Calculated properties

DFT-HSE06 gives HgGa$_{4}$As$_{4}$S in Cm, monoclinic an average volume per atom of 23.5 Å³/atom.

r²SCAN+rVV10 predicts that Cu$_{2}$BeSnTe$_{4}$ in I$\bar{4}$, tetragonal has an average volume per atom of 26.6 Å³/atom.

r²SCAN+rVV10 gives Hg$_{2}$BeTe$_{3}$ in Cmc2$_{1}$, orthorhombic an average volume per atom of 29.8 Å³/atom.

HSEsol predicts that Hg3ZnTe4 in P-43m has an average volume per atom of 32.4 Å³/atom.

DFT-PBEsol gives HfZr4N5 in I4/m an average volume per atom of 11.7 Å³/atom.

HSEsol gives hexagonal lithium peroxide an average volume per atom of 7.8 Å³/atom. In the lab, it shows a volume of 8.47 Å³/atom (diffraction).

DFT-r2SCAN predicts that Sr$_{2}$GaGeN in P2$_{1}$/m, monoclinic has an average volume per atom of 23.4 Å³/atom.

DFT-r2SCAN predicts that Y3GeO7 in C2221 has an average volume per atom of 12.6 Å³/atom.

DFT-r2SCAN predicts that Ta$_{3}$B$_{2}$ in P4/mbm, tetragonal has an average volume per atom of 12.6 Å³/atom.

DFT-r2SCAN gives MgB12 in Fm-3m an average volume per atom of 7.9 Å³/atom.

DFT-HSE06 predicts that manganese orthotellurate in R$\bar{3}$, rhombohedral has an average volume per atom of 12.1 Å³/atom. As measured, it has a volume of 12.11 Å³/atom (293 K, diffraction).

DFT-HSE06 predicts that weberite-type Y$_{3}$TaO$_{7}$ in C222$_{1}$, orthorhombic has an average volume per atom of 13.3 Å³/atom. Measurements on it find a volume of 13.17 Å³/atom (diffraction).

DFT-r2SCAN predicts that Ti3Al2 in R-3m has an average volume per atom of 16.5 Å³/atom.

DFT-r2SCAN predicts that Sc8N5 in R-3m has an average volume per atom of 14.4 Å³/atom.

DFT-r2SCAN gives cristobalite-type boron arsenate an average volume per atom of 11.5 Å³/atom. Experimentally, it has a volume of 11.26 Å³/atom (diffraction).

r²SCAN+rVV10 gives Ti4InAlN2 in P-3m1 an average volume per atom of 13.6 Å³/atom.